Simulation summary

CrWB<sub>8</sub> [C2/m, No. 12] (+3.6% biaxial strain parallel to (001)) was studied in PBEsol, where its computed band gap equals 0.00 eV.
Al<sub>2</sub>Ga [C2/c, No. 15] (under 12 GPa pressure) was studied in RPBE, where its density of states within about 0.2 eV of the Fermi level equals 0.354 states/eV per atom.
As measured, Ge (3-layer polytype, Fd-3m) has a Debye temperature of 360 K (calorimetric, fitted where Cm = half of 3R). As measured, Ge (Fd-3m) has a Poisson's ratio of 0.207 (isotropic average of measured elastic constants), a longitudinal speed of sound of 5.4 km/s (low frequency) and a transverse speed of sound of 3.26 km/s. Within vdW-DF-cx, simple cubic germanium is found to have an elastic constant C44 of 10.63 GPa, a Poisson's ratio (Hill average) of 0.345, a longitudinal speed of sound in a polycrystal of 4.025 km/s, a transverse speed of sound in a polycrystal of 1.956 km/s and an elastic Debye temperature of 240.1 K.
Within MACE-MPA-0 (machine-learned potential), RuCu [C2/m] is found to have a bulk modulus of 194 GPa.